First-principles data

* amorphous Si₃N₄ film surface with NH₂ and NH site densities of 4.3 and 4.3 nm⁻², respectively, reaction N-H* + HfCp(NMe2)3 → N-Hf(C5H5)(NMe2)2* + HNMe2 (HfCp(NMe2)3 = (cyclopentadienyl)tris(dimethylamido)hafnium) at a full inhibitor layer of CF3COOH (bound by CF3COOH + NH2* → C2O2F3* + NH3; 3.4 per nm²), slab cell with a surface area of 1.16 nm²: r²SCAN+rVV10 (remark: not checked against measurements; from a constrained structure, not a true saddle; its edge-sharing tetrahedra may be unusually reactive; one patch of a glass that a learned potential made; the slab has a lower form) E_TS relative to the separated reactants 1.67 eV, activation energy from the adsorbed state 2.51 eV, change in transition-state energy due to the inhibitor (inhibited − uninhibited, most favorable site on each) 2.15 eV
* uncovered (111) face of rhodium, C atom (bonded to H, C and 2 Co) of intact adsorbed dicobalt hexacarbonyl tert-butylacetylene, surface concentration Γ = 1.01 nm⁻²: RPBE ΔSCF on r²SCAN+rVV10 geometries (remark: its lab check passed, but had no case like this; at best metastable, as a reacted form is lower) binding energy of the C 1s photoemission line (zero at the Fermi level, calibrated using one measured line) 283.57 eV
* a-InGaO (In:Ga = 3:1), O atom (of a hydroxyl; neighbours In at 2.12 Å (which has 5 O), In at 2.23 Å (6 O), In at 2.25 Å (6 O); H at 0.984 Å; 0.98 Å from the defect) at interstitial H (charge -1; as a hydroxyl; nearest metals In at 2.6 Å, In at 2.6 Å, In at 2.6 Å, In at 2.8 Å and In at 3.1 Å): DFT-r2SCAN (remark: such values missed their lab check; a learned potential made the glass; it may ionize in a larger cell; metals trap two of the electrons, and in HSE06 such forms are almost never as stable as charge +1; includes a lasting rearrangement of the glass) electric quadrupole coupling constant C_Q of the O-17 nucleus -6.11 MHz, electric-field-gradient (EFG) asymmetry η 0.25
* Si(100)-(2×1), with one OH and one H on each dimer, and every OH on the same side of the row, surface O atom (bonded to H and Si, and to Ga of the adsorbate; donating an H bond to O; level with the adsorbate-free surface's top heavy atom) beside intact adsorbed GaMe3, coverage 0.85 per nm²: r²SCAN+rVV10 oxygen–hydrogen bond length 0.97 angstrom, oxygen–silicon bond length 1.70 angstrom, O(surface)-Ga(adsorbate) bond distance 2.15 angstrom, H···O distance as donor D in D–H···O 2.12 angstrom
* the gas-phase dissociative electron attachment e⁻ + PO(OH)2 → PO(OH) + OH⁻: ωB97M-V//ωB97X-D3(BJ) (remark: not checked against measurements) thermodynamic energy threshold E_thr at 0 K 0.55 eV
* freestanding (112)-oriented tetragonal ZrO₂ (P42/nmc) thin film with a thickness of 8 cation layers, indexed in a 3.6 × 3.6 × 5.2 Å basis, double-sided NH₃ adsorption, 1 per side per 37 Å² cell: r²SCAN+rVV10 (remark: not checked against measurements; it may have no barrier to the lower form; sensitive to the arrangement of H; only metastable) ⟨d(NH₂–cation)⟩ for NH₂ bound to 1 cation (lower-vacuum-level surface) 2.05 angstrom, mean q_Bader of NH₂ bound to 1 cation (face with lower E_vac) -0.58 e, average bond length of 3-fold coordinated O at the surface with the lower vacuum level 2.10 angstrom, Bader charge averaged over O sites bound to 3 cations on the face of lower vacuum level -1.32 e, ⟨d(OH–cation)⟩ for OH bound to 1 cation (lower-vacuum-level surface) 1.97 angstrom, mean q_Bader of OH bound to 1 cation (face with lower E_vac) -0.65 e
* 4H-SiC(0001), with one H on each top Si atom, reaction Si-H* + Si2Cl6 → Si-Si(SiCl3)Cl2* + HCl (ligand exchange on a hydrogen-ended surface; SiCl3 = trichlorosilyl), 0.98 nm² cell: rev-vdW-DF2//r²SCAN+rVV10 (remark: not checked against measurements; on the hexagonally stacked one of this polytype's two terraces) reactant adsorption energy (negative if bound) -0.40 eV, overall reaction energy ΔE (isolated reactants → isolated products) 1.01 eV, reaction energy from isolated reactants to adsorbed products (before desorption) 0.80 eV, volatile by-product desorption energy 0.21 eV
* amorphous Al₂O₃ with 7.2 OH/nm², bis(tert-butylimido)bis(dimethylamido)molybdenum adsorbed on a full inhibitor layer of bis(dimethylamino)dimethylsilane (bound by SiMe2(NMe2)2 + H* → SiC4H12N* + C2H7N; 1.8 per nm²), less one molecule per cell,, A = 1.11 nm², P = 10 Pa: transition-state theory on ωB97M-V//r²SCAN+rVV10 (remark: not checked against measurements; crowded by its periodic images; it binds more strongly between the inhibitors; one patch of a glass that a learned potential made; rates may be too high at low temperature; the slab has a lower form; with estimated vibrations) log10 of the equilibrium fractional coverage of the molecular (non-dissociated) precursor state at 250 °C, ignoring its reactions -3.2
* an isolated pair of neutral N and Ne atoms, lowest electronic state found, classical scattering by the repulsive part of the potential, by centre-of-mass energy: scalar-relativistic r²SCAN (remark: not checked against measurements) transport cross section at 100 eV 1.43 Å², transport cross section at 300 eV 0.766 Å², transport cross section at 1000 eV 0.322 Å², transport cross section at 3000 eV 0.111 Å²
* reaction chd* → cyclo[CH2CHCHCHCHCH]* + H* on Si-terminated C49-TiSi2(021) (axes a < c < b), chd: 1,3-cyclohexadiene: RPBE//rev-vdW-DF2 (remark: not checked against measurements; the surface itself rearranges) reaction energy for separately adsorbed reactants and products 0.29 eV
* HfZrO4 [Cmmm], H on O's site, on the 4g site with 1 Hf + 2 Zr neighbours at a mean 2.10 Å: DD-RSH-CAM (remark: this charge state isn't settled) minimum H–Zr interatomic distance in charge state -2 2.04 angstrom, distance of the H atom from the lattice site, charge -2 0.49 angstrom, minimum H–Zr interatomic distance in charge state -3 2.02 angstrom, distance of the H atom from the lattice site, charge -3 0.69 angstrom
* gas-phase reaction SiCl3(CH2CH2CH3) + HOSiH2OSiH2OH → SiCl2(CH2CH2CH3)(OSiH2OSiH2OH) + HCl, path: proton relay through the neighboring OH; second reactant: a molecular model of a pair of neighbouring silanols; surface modeled: silica: PW6B95-D3(BJ)//ωB97X-D3(BJ) (remark: not checked against measurements; the direct proton transfer may be lower; part of the path wasn't followed, so the barrier may be higher) enthalpic barrier at 298 K from infinitely separated reactants along the singlet reaction path 58.1 kJ mol⁻¹
* Al-Y compound Al₂Y [No. 227]: RPBE cell length a 7.9362 angstrom [observed: a = 7.857 Å]
* the aqueous oxidation of the Ge-Si bond of GeH(GeH3)(SiH3)-SiH3 (a cluster model of SiGe) by H2O2, 3 further explicit waters, etchant at 1 mol/L, multistep oxidation: ωB97M-V/C-PCM//B3LYP-D4 (remark: this method missed its lab check; the change with temperature is unreliable; ωB97M-V's barriers for Ge and SiGe are far above those from measured etch rates) log10 of the per-bond transition state theory rate in s⁻¹ at 80 °C in 1 M etchant -7.9
* Si₂N₂O [No. 36], Cu atom occupying a Si lattice site (Cu(Si)), charge +1, spin 2, about C1 symmetry, nucleus: N with 2 Si at 1.76 Å and 1 Cu at 1.85 Å, 1.85 Å from the atom with the most spin: PBEsol on HSE06 geometries a_iso(¹⁴N) 9.29 MHz, ¹⁴N anisotropic hyperfine constant b (A∥ = a + 2b) 4.13 MHz, ¹⁴N nuclear quadrupole coupling constant 1.15 MHz, net spin within the atom's Voronoi cell 0.659 electrons
* melt-quenched amorphous InGaZnO₄ (quench rate 270 K/ps), O atom (bonded to 1 In, 1 Ga and 2 Zn; 3.35 Å from the defect) at an O vacancy (charge 0; the missing O was bonded to 1 In, 2 Ga and 1 Zn; nearest metals Ga at 1.5 Å, Zn at 1.7 Å, Ga at 2.4 Å, In at 2.5 Å and In at 3.5 Å): DFT-r2SCAN (remark: not checked against measurements; a learned potential made the glass; with the core hole its sign may differ) initial-state contribution to the O 1s binding energy shift from the average over O atoms in the defect-free film -0.01 eV, initial-state ΔBE(O 1s) vs. the same atom without the defect -0.16 eV